When Ba6N3IBr2 (P-3m1) is calculated with HSE, the calculated Eg^dir is 1.91 eV, the calculated band gap with SOC is 1.90 eV and the calculated min. direct gap (incl. SOC) is 1.90 eV.
When TlSbCl6 (C2/c) is calculated with HSE, the calculated Eg^dir is 3.48 eV, the calculated band gap with SOC is 3.41 eV and the calculated min. direct gap (incl. SOC) is 3.48 eV.
We ran r2SCAN+rVV10 on Cs6US6 (R-3) and found that its calculated Eg^dir is 1.24 eV and its calculated band gap with SOC is 1.07 eV.
When YBiV2O8 (I-4m2) is calculated with HSE, the calculated Eg^dir is 4.39 eV, the calculated band gap with SOC is 3.90 eV and the calculated min. direct gap (incl. SOC) is 4.02 eV. Experiment gives Bi0.5Y0.5VO4 (alloy, I41/amd) a band gap of 2.7 eV (diffuse reflectance onset).